DFT results

Task: estimate the PET-OMat-S (machine-learned potential) result for a neutral Si-on-Mo antisite defect (SiMo) in GeMoSi [I4mm] (supercell size: 27 atoms, reference: pure elements).
Answer: formation energy 4.12 eV

Q: What does PBE+D3(BJ) give for CdPTe3 [C2/m]?
A: The calculated Eg is 0.31 eV.

Q: What does r2SCAN give for the (11-20) surface of w-BN [P63mc] (11.5 Å film)?
A: The electron affinity (EA) is 2.38 eV.
When BN (cubic, F-43m) is measured, the electron affinity is -0.3 eV.

Task: estimate the r2SCAN+rVV10 result for Al3Lu(0001) surface [P6_3/mmc] (t_film = 9.2 Å).
Answer: DOS within ~0.2 eV of EF 0.613 states/eV per atom

Task: estimate the PBE result for CHf2NZr [R3m].
Answer: DOS within ~0.4 eV of EF 0.521 states/eV per atom

Q: What does optB86b-vdW give for a N-for-O substitution (NO) (2-fold site) in Au2O3 [Fdd2] (1 in every 18 substituted)?
A: The net magnetic moment of the simulation cell (spin only) is 1 Bohr magnetons and the largest on-site spin moment is 0.576 Bohr magnetons.

Q: What does SevenNet-0 (machine-learned potential) give for diamond-cubic Ge(001) surface [Fd-3m] (H-capped slab of thickness 5.8 Å)?
A: The surface energy referenced to the bulk and molecular H2 is 0.360 J m⁻².

Q: What does r2SCAN give for a 2D sheet of Se2V [P-3m1] (4L) (remark: not the ground state; doubtful)?
A: The vacuum work function is 5.09 eV.
Measurements on Se2V (P-3m1) find a work function of 5 eV (film, 1 layer, 300 K, synchrotron photoemission).

Task: estimate the PBEsol result for GeO12Si4Zr [C222].
Answer: calculated density 2.732 g/cm^3, mean distance to the closest neighbouring atom 1.644 Å, a-axis length 5.167 Å, lattice constant b 9.410 Å, c lattice constant 11.71 Å and avg. distance from Zr to its 4 NNs 1.938 Å

Task: estimate the r2SCAN result for the (10-10) surface of WMo2 [P-3m1] (11.5 Å film).
Answer: vacuum work function 4.04 eV

Task: estimate the LDA result for the (10-10) surface of 4H-SiC [P63mc] (5.3 Å film, hydrogen-capped).
Answer: electron affinity (EA) 2.18 eV

Task: estimate the PBEsol result for a N-for-O substitution (NO) (site 2 of 3) in β-Li3O4P (1 in every 16 substituted).
Answer: substitution energy 5.43 eV

Q: What does PBEsol give for Ag2As2Ba(100) surface [I4/mmm] (t_film = 9.0 Å)?
A: The mean distance to the closest neighbouring atom is 2.721 Å, the extent of the slab's atomic coordinates along the surface normal is 6.868 Å and the shortest interatomic distance is 2.485 Å.

Q: What does r2SCAN0 give for a S-for-P substitution (SP) (next to 4 Al) in Al2AsInP2 [P3m1] (1 in every 8 substituted)?
A: The calculated maximum gap around the Fermi energy is 1.187 eV and the calculated energy of the lowest unoccupied state relative to the highest occupied state is 0.000 eV.

Task: estimate the r2SCAN result for C3O8Si [C2].
Answer: E_f -1.41 eV/atom

Task: estimate the PBEsol result for a neutral Ag-on-Al antisite (next to 4 Ag and 8 Al) in AgAl3 [Cmmm] (32-atom cell).
Answer: DOS within ~0.4 eV of EF 0.357 states/eV per atom